Simulation summary

crystal & symmetry & case & method & remark & result & experimental value \\
\hline
rhombohedral V2IrNiSi2 & No. 160 & - & PET-OMat-S (machine-learned potential) & - & lowest optical-branch frequency at the BZ center (negative for an imaginary mode) 118.4 cm⁻¹ & - \\
tetragonal InBSb2 & No. 115 & - & LDA & - & lowest optical-branch frequency at the BZ center (negative for an imaginary mode) 48.84 cm⁻¹ & - \\
tetragonal Pt2LiZn & No. 123 & - & PBE & - & lowest optical-branch frequency at the BZ center (negative for an imaginary mode) 93.19 cm⁻¹ & - \\
tetragonal Sr2HfSnO6 & No. 83 & - & PBE & - & lowest optical-branch frequency at the BZ center (negative for an imaginary mode) 54.40 cm⁻¹; ε_∞ (isotropic average) 4.279; directionally averaged long-wavelength refractive index 2.068; signed birefringence (n_ε − n_ω) 0.005 & - \\
hexagonal BaHgAs & No. 194 & - & PET-OMAD-S (machine-learned potential) & - & lowest optical-branch frequency at the BZ center (negative for an imaginary mode) 41.30 cm⁻¹ & - \\
trigonal WMoS2Se2 & No. 156 & +2% biaxial (0001) strain at constant perpendicular cell length & PBE+D3(BJ) & - & lowest optical-branch frequency at the BZ center (negative for an imaginary mode) 17.21 cm⁻¹ & - \\
tetragonal NiCu2Al3 & No. 123 & - & EAM (force field) & doubtful: it relaxed to a cell whose proportions differ from the given one's by over 8% & lowest optical-branch frequency at the BZ center (negative for an imaginary mode) 104.4 cm⁻¹ & - \\
tetragonal Ga2ScAlO6 & No. 123 & - & SevenNet-0 (machine-learned potential) & - & lowest optical-branch frequency at the BZ center (negative for an imaginary mode) -286.6 cm⁻¹ & - \\
monoclinic V3Co4NiSi4 & No. 6 & - & PET-OMat-S (machine-learned potential) & - & lowest optical-branch frequency at the BZ center (negative for an imaginary mode) 121.1 cm⁻¹ & - \\
trigonal YGaN2 & No. 156 & biaxially strained by +1.2% in the (0001) plane & PBEsol & - & lowest optical-branch frequency at the BZ center (negative for an imaginary mode) 123.8 cm⁻¹ & - \\
tetragonal Pb4AlRuTa2O12 & No. 139 & - & MACE-MPA-0 (machine-learned potential) & - & lowest optical-branch frequency at the BZ center (negative for an imaginary mode) -91.48 cm⁻¹ & - \\
orthorhombic Rb2TaNbO6 & No. 25 & - & SevenNet-l3i5 (machine-learned potential) & - & lowest optical-branch frequency at the BZ center (negative for an imaginary mode) -27.17 cm⁻¹ & - \\
anti-CdCl2-type Cs2O & - & biaxially strained by +1.2% in the (0001) plane & PET-MAD-S 1.6 (machine-learned potential) & doubtful: it relaxed to a cell whose proportions differ from the given one's by over 8% & lowest optical-branch frequency at the BZ center (negative for an imaginary mode) 55.23 cm⁻¹ & - \\
WMoO6 & P4/mmm & at 6 GPa & PBE & - & lowest optical-branch frequency at the BZ center (negative for an imaginary mode) -389.2 cm⁻¹ & - \\
trigonal InGa3S4 & No. 156 & - & PET-OMat-S+D3(BJ) (machine-learned potential) & - & lowest optical-branch frequency at the BZ center (negative for an imaginary mode) 23.23 cm⁻¹ & - \\
stage-1 LiC6 & - & biaxially strained by -3% in the (0001) plane & PBEsol & - & lowest optical-branch frequency at the BZ center (negative for an imaginary mode) 235.8 cm⁻¹ & - \\
rhombohedral BaSrTi2O6 & No. 160 & - & MACE-MPA-0 (machine-learned potential) & - & lowest optical-branch frequency at the BZ center (negative for an imaginary mode) 81.74 cm⁻¹ & - \\
SnBi2Te4 & - & 2D slab, lattice fixed to that of GeBi2Te4 & PBEsol & - & lowest optical-branch frequency at the BZ center (negative for an imaginary mode) 27.90 cm⁻¹ & - \\
monoclinic PbSi2N4 & No. 9 & - & PET-OMAD-S (machine-learned potential) & - & lowest optical-branch frequency at the BZ center (negative for an imaginary mode) 70.08 cm⁻¹ & - \\
Ag2SnBr6 & Fm-3m & - & PET-OMat-S+D3(BJ) (machine-learned potential) & - & lowest optical-branch frequency at the BZ center (negative for an imaginary mode) -88.25 cm⁻¹ & - \\
trigonal CdNi2SiO6 & No. 164 & - & PET-OMat-S (machine-learned potential) & doubtful: it relaxed to a cell whose proportions differ from the given one's by over 8% & lowest optical-branch frequency at the BZ center (negative for an imaginary mode) -312.9 cm⁻¹ & - \\
tetragonal MgTaNbO6 & No. 113 & uniaxial strain ∥ [001]: -0.8% & PBEsol & - & lowest optical-branch frequency at the BZ center (negative for an imaginary mode) -48.79 cm⁻¹; ε_∞ (isotropic average) 5.528; directionally averaged long-wavelength refractive index 2.351; signed birefringence (n_ε − n_ω) 0.097 & - \\
GeSe & - & 2D slab & optB88-vdW & - & lowest optical-branch frequency at the BZ center (negative for an imaginary mode) 174.4 cm⁻¹ & - \\
Pb2NiWO6 & I4/m & - & MACE-MPA-0 (machine-learned potential) & - & lowest optical-branch frequency at the BZ center (negative for an imaginary mode) -56.57 cm⁻¹ & - \\
Na3As-type Na3Sb & - & - & PBEsol & - & lowest optical-branch frequency at the BZ center (negative for an imaginary mode) 46.04 cm⁻¹ & - \\
defect chalcopyrite ZnIn2Se4 & - & +2.25% biaxial (001) strain at constant perpendicular cell length & r2SCAN & - & lowest optical-branch frequency at the BZ center (negative for an imaginary mode) 68.11 cm⁻¹; ε_∞ (isotropic average) 6.600; directionally averaged long-wavelength refractive index 2.569 & ZnIn2Se4 (I-4): electronic permittivity = 6.84 (film, nanostructure, transmittance and reflectance) \\
RbK2Mn2F7 & I4/mmm & +1.5% biaxial strain in the (001) plane, other dimensions held & r2SCAN & not the ground state & lowest optical-branch frequency at the BZ center (negative for an imaginary mode) 59.96 cm⁻¹ & - \\
rhombohedral BeGeBi2 & No. 160 & - & MACE-MPA-0 (machine-learned potential) & - & lowest optical-branch frequency at the BZ center (negative for an imaginary mode) 33.67 cm⁻¹ & - \\
tetragonal Sc2AgCu & No. 99 & - & PBEsol & - & lowest optical-branch frequency at the BZ center (negative for an imaginary mode) 120.0 cm⁻¹ & - \\
trigonal SnSi4C5 & No. 156 & uniaxial strain ∥ [11-20]: +1.5% & PBEsol & - & lowest optical-branch frequency at the BZ center (negative for an imaginary mode) 99.51 cm⁻¹; ε_∞ (isotropic average) 7.705; directionally averaged long-wavelength refractive index 2.776 & - \\
orthorhombic SnSi5 & No. 38 & - & GFN1-xTB (tight binding) & - & lowest optical-branch frequency at the BZ center (negative for an imaginary mode) 48.64 cm⁻¹ & - \\
tetragonal LiOH & No. 129 & -2.4% uniaxial deformation along [110], cell otherwise fixed & PBE+D3(BJ) & doubtful & lowest optical-branch frequency at the BZ center (negative for an imaginary mode) 260.8 cm⁻¹ & - \\